1. HfCoAs (Pnma): r2SCAN energy of formation -0.77 eV/atom
2. CsNbF$_{6}$ (R$\bar{3}$): PBE0 energy of formation -3.33 eV/atom
3. Mg$_{2}$Ni$_{4}$GaSn (P4/mmm): r2SCAN volume 13.4 Å³/atom
4. TlCl (Pnma): r2SCAN+rVV10 energy of formation -1.20 eV/atom; vs experiment: TlCl (Pm-3m): formation enthalpy = -204.9 kJ/mol (298 K)
5. Y$_{4}$Hf$_{3}$O$_{12}$ (P$\bar{1}$): r2SCAN volume 13.1 Å³/atom
6. RaIBr (P4/nmm): r2SCAN+rVV10 net moment 0.00 μB/atom
7. CsNaGa$_{2}$H$_{8}$ (R$\bar{3}$): r2SCAN volume 16.7 Å³/atom
8. ZrNiH (Cmcm): r2SCAN volume 11.4 Å³/atom; vs experiment: volume = 11.76 Å³/atom (diffraction)